DFT results

BaCaS2 (No. 194) by r²SCAN + spin-orbit coupling -> r2SCAN gap with the coupling 2.40 eV
Ba3Sc2O5S (No. 123) by r²SCAN + spin-orbit coupling -> r2SCAN gap with the coupling 3.13 eV
BaAg2SiTeS3 (No. 8) by r²SCAN + spin-orbit coupling -> r2SCAN gap with the coupling 1.27 eV
RbCa(CO3)F (P-6m2) by r²SCAN + spin-orbit coupling -> r2SCAN gap with the coupling 4.97 eV
BaAsS2 (No. 14) by r²SCAN + spin-orbit coupling -> r2SCAN gap with the coupling 1.54 eV
C9H15BN8 (P-1) by r²SCAN + spin-orbit coupling -> r2SCAN gap with the coupling 4.97 eV
K3(B12H12)Br (No. 166) by r²SCAN + spin-orbit coupling -> r2SCAN gap with the coupling 5.41 eV
Sr2YSbO6 (No. 148) by r²SCAN + spin-orbit coupling -> r2SCAN gap with the coupling 4.77 eV
SrAg2SiSe4 (I222) by r²SCAN + spin-orbit coupling -> r2SCAN gap with the coupling 0.54 eV
ZrHSeCl (No. 160) by r²SCAN + spin-orbit coupling -> r2SCAN gap with the coupling 2.03 eV
LiAg2SbSe4 (No. 82) by r²SCAN + spin-orbit coupling -> r2SCAN gap with the coupling 0.58 eV
C9H6O7Sr (No. 2) by r²SCAN + spin-orbit coupling -> r2SCAN gap with the coupling 3.44 eV
K2CaThTe4 (P2/m) by r²SCAN + spin-orbit coupling -> r2SCAN gap with the coupling 1.49 eV
Rb3HS (No. 2) by r²SCAN + spin-orbit coupling -> r2SCAN gap with the coupling 3.14 eV
C5H8IN3 (No. 14) by r²SCAN + spin-orbit coupling -> r2SCAN gap with the coupling 1.92 eV
Tl2Mg2US6 (C2/m) by r²SCAN + spin-orbit coupling -> r2SCAN gap with the coupling 0.95 eV
TlSrIO6 (No. 149) by r²SCAN + spin-orbit coupling -> r2SCAN gap with the coupling 2.19 eV
Rb2MgSe2 (Ibam) by r²SCAN + spin-orbit coupling -> r2SCAN gap with the coupling 2.88 eV
LiTaO3 (No. 99) by r²SCAN + spin-orbit coupling -> r2SCAN gap with the coupling 2.79 eV [experiment: LiTaO3 (R3c): band gap 4.71 eV (UV absorption edge)]
MoTe2 (No. 64) by r²SCAN + spin-orbit coupling -> r2SCAN gap with the coupling 0.98 eV [experiment: MoTe2 (2H, P63/mmc): band gap 1.0 eV (indirect, bulk)]
C4H3KN2O4 (No. 15) by r²SCAN + spin-orbit coupling -> r2SCAN gap with the coupling 3.23 eV
CsK2AgCl4 (No. 63) by r²SCAN + spin-orbit coupling -> r2SCAN gap with the coupling 3.80 eV
FrPbCl3 (P4/mbm) by r²SCAN + spin-orbit coupling -> r2SCAN gap with the coupling 1.39 eV
Rb2LiRhF6 (No. 166) by r²SCAN + spin-orbit coupling -> r2SCAN gap with the coupling 2.50 eV